First-principles data

According to DFT (r2SCAN), LaBeAl (space group P-6m2) has a bulk modulus of 62 GPa.

At the DFT-PBE level, hexagonal GdCu5 shows a bulk modulus of 106 GPa.

At the DFT (r2SCAN) level, orthorhombic ZrCoP (space group Pnma) shows a bulk modulus of 206 GPa.

According to DFT-PBE, rhombohedral Sc5SnS4 (space group R-3m) (non-spin-polarized) has a bulk modulus of 89 GPa.

According to r2SCAN+rVV10, CsAu3Tl2Sb2 (space group R-3m) (no spin) has a bulk modulus of 30 GPa.

According to r2SCAN+rVV10, tetragonal Ba2OTe (space group P4/nmm) has a bulk modulus of 41 GPa.

At the r2SCAN+rVV10 level, ZrCuSiAs-type LaZnAsO shows a bulk modulus of 79 GPa.

At the r2SCAN+rVV10 level, cubic Cs2NaBiCl6 (space group Fm-3m) shows a bulk modulus of 24 GPa.

According to DFT-PBE, cubic CaMg3 (space group Pm-3m) (non-spin-polarized) has a bulk modulus of 29 GPa.

At the DFT (r2SCAN) level, tetragonal CaB2O4 (space group I-4) shows a bulk modulus of 166 GPa.

According to r2SCAN+rVV10, trigonal Na2PdC2 (space group P-3m1) has a bulk modulus of 52 GPa.

At the r2SCAN+rVV10 level, tetragonal Tl4CaTe3 (space group I4/mcm) shows a bulk modulus of 33 GPa.

According to DFT (r2SCAN), rhombohedral NaAl(CO3)2 (space group R3) has a bulk modulus of 68 GPa.

According to r2SCAN+rVV10, hexagonal Na3P (space group P63/mmc) has a bulk modulus of 28 GPa. When it is measured, the bulk modulus is 26.5 GPa (hexagonal Na3As-type, powder, 300 K, XRD pressure-volume data).

According to DFT (r2SCAN), NiBe5B (space group P4/mmm) has a bulk modulus of 156 GPa.

At the DFT (r2SCAN) level, cubic ScBe4Al (space group F-43m) shows a bulk modulus of 104 GPa.